DFT results

Al<sub>6</sub>Be<sub>5</sub>O<sub>14</sub> in P2<sub>1</sub> by r²SCAN -> V/N 8 A^3/atom
Sr<sub>2</sub>Mg<sub>2</sub>O<sub>7</sub>B<sub>2</sub> in R-3m by r2SCAN+rVV10 -> V/N 15 A^3/atom
HgCd3S4 in P-43m by r2SCAN+rVV10 -> V/N 25 A^3/atom
LiYF4 in P4/nbm by r²SCAN -> V/N 12 A^3/atom [expt.: LiYF4 (I41/a): volume 11.93 Å³/atom (diffraction)]
CaZr2O5 in P21/c by HSE -> V/N 11 A^3/atom
Cu<sub>2</sub>AsO<sub>4</sub> in P-1 by r2SCAN+U -> V/N 13 A^3/atom
AlRe<sub>2</sub>Ti in Fm-3m by r²SCAN -> V/N 15 A^3/atom
Be<sub>2</sub>LiCsI<sub>4</sub>Cl<sub>2</sub> in P1 by r2SCAN+rVV10 -> V/N 32 A^3/atom
Ir<sub>5</sub>Rh<sub>3</sub>Sb<sub>8</sub>Se<sub>6</sub>S<sub>2</sub> in P1 by r²SCAN -> V/N 20 A^3/atom
ordered Cd<sub>0.5</sub>Zn<sub>0.5</sub>Sb in Pca2<sub>1</sub> by r²SCAN -> V/N 27 A^3/atom
Co<sub>3</sub>P in Pnma by r²SCAN -> V/N 11 A^3/atom
LiNbO3-type TiZnO<sub>3</sub> by HSE -> V/N 10 A^3/atom
ordered Dy<sub>5</sub>Se<sub>5.5</sub>S<sub>1.5</sub> in P2/m by r2SCAN+rVV10 -> V/N 25 A^3/atom
V2Mo3 in R-3m by r²SCAN -> V/N 15 A^3/atom
V<sub>4</sub>Sr<sub>2</sub>KSi<sub>2</sub>N<sub>11</sub> in P4bm by r²SCAN -> V/N 14 A^3/atom
IrCr<sub>2</sub>B<sub>6</sub> in Cmcm by r²SCAN -> V/N 8 A^3/atom
YAl(BO3)2 in R-3 by r²SCAN -> V/N 10 A^3/atom
AlLiP<sub>2</sub>S<sub>6</sub> in P-31c by HSE06+D3 -> V/N 19 A^3/atom
GaInZnAs<sub>2</sub>S in Cm by r²SCAN -> V/N 24 A^3/atom
AlCl₃ in No. 214 by r²SCAN -> V/N 29 A^3/atom [expt.: AlCl3 (C2/m): volume 22.09 Å³/atom (diffraction)]
AlCoB<sub>4</sub> in Cmmm by r²SCAN -> V/N 8 A^3/atom
Sc<sub>4</sub>SiS<sub>2</sub> in Cmcm by r²SCAN -> V/N 19 A^3/atom
ordered InAs<sub>0.5</sub>P<sub>0.5</sub> in Cmmm by r2SCAN+rVV10 -> V/N 28 A^3/atom
NbTiAuCaO<sub>6</sub> in R3 by r²SCAN -> V/N 12 A^3/atom
CaGe<sub>2</sub>O<sub>5</sub> in Pbam by r²SCAN -> V/N 11 A^3/atom [expt.: CaGe2O5 (P1): volume 11.28 Å³/atom (diffraction)]
Si<sub>2</sub>Te<sub>3</sub> in C2/m by r²SCAN -> V/N 37 A^3/atom
Sn<sub>3</sub>Ba<sub>2</sub>O<sub>8</sub> in C2/m by r²SCAN -> V/N 16 A^3/atom
WCaBa<sub>2</sub>O<sub>6</sub> in I4/m by r2SCAN+U -> V/N 15 A^3/atom [expt.: volume 14.81 Å³/atom (diffraction)]
MoBSe in P-3m1 by r²SCAN -> V/N 15 A^3/atom
Fe2Pt2O7 in C2/c by r2SCAN+U -> V/N 10 A^3/atom
orthorhombic HfCaO<sub>3</sub> by r²SCAN -> V/N 13 A^3/atom
HfTaAl6 in I4mm by r²SCAN -> V/N 16 A^3/atom